Compound  Space group  Case  lab value  Method  Remark  Result
AsP₃  R3  neutral interstitial H, supercell of 36 atoms  -  r2SCAN+rVV10  -  computed widest gap near the Fermi level 1.014 eV; computed gap between filled and empty levels 0.000 eV
NaBaAgSnSe₄  I-4  Ca on the Na site, site fraction 1/4  -  DFT (PBEsol)  doubtful: the result may have an error that comes from the set-up or the analysis  computed widest gap near the Fermi level 0.701 eV
cassiterite (tin dioxide)  -  -  band gap = 3.54 eV (tetragonal, 300 K)  DD-r2SCANH  -  computed widest gap near the Fermi level 3.721 eV; computed gap between filled and empty levels 3.721 eV
KScSeTe  R3m  neutral Te on the Se site, supercell of 28 atoms  -  DFT (r2SCAN)  -  computed widest gap near the Fermi level 1.181 eV; computed gap between filled and empty levels 1.181 eV
silver copper sulfide  Cmcm  Br on the S site, site fraction 1/8  undoped AgCuS (room-temperature orthorhombic (beta), Cmc21): band gap = 0.9 eV (optical diffuse reflectance)  hybrid DFT (HSE06)  -  computed widest gap near the Fermi level 0.483 eV; computed gap between filled and empty levels 0.000 eV
MgGeNb₂O₈  Cm  neutral vacancy on the Nb sublattice (site 1 of 2), supercell of 36 atoms  -  hybrid DFT (HSE06)  -  computed widest gap near the Fermi level 1.184 eV; computed gap between filled and empty levels 0.774 eV; net spin moment of the cell 5 μB; largest spin moment on one atom 1.233 μB
SrAl₂Se₂Te₂  Cccm  neutral vacancy on the Sr sublattice, supercell of 28 atoms  -  B3PW91  doubtful: the k-mesh, or the interpolation on it, may be too coarse  computed widest gap near the Fermi level 2.333 eV; net spin moment of the cell 0.500 μB; largest spin moment on one atom 0.070 μB
MgZn3Se4  P-43m  -  -  DFT (r2SCAN)  -  computed widest gap near the Fermi level 2.128 eV; computed gap between filled and empty levels 2.128 eV
Zn₆S₂SeTe₃  Cm  neutral vacancy on the Zn sublattice (site 6 of 6), supercell of 36 atoms  -  hybrid DFT (HSE06)  -  computed widest gap near the Fermi level 1.515 eV; computed gap between filled and empty levels 0.000 eV
Ca₂GeS₄  Ama2  Ga on the Ge site, site fraction 1/4  -  DFT-LDA  -  computed widest gap near the Fermi level 2.446 eV; computed gap between filled and empty levels 0.000 eV
CsGeBiBr₆  P312  Te on the Br site, site fraction 1/18  -  EV93  -  computed widest gap near the Fermi level 1.905 eV; computed gap between filled and empty levels 0.732 eV
ordered GeS₀.₃₇₅Te₀.₆₂₅  Pm  Se on the Te site (site 1 of 5), site fraction 1/10  -  r2SCAN0  doubtful  computed widest gap near the Fermi level 0.757 eV; computed gap between filled and empty levels 0.757 eV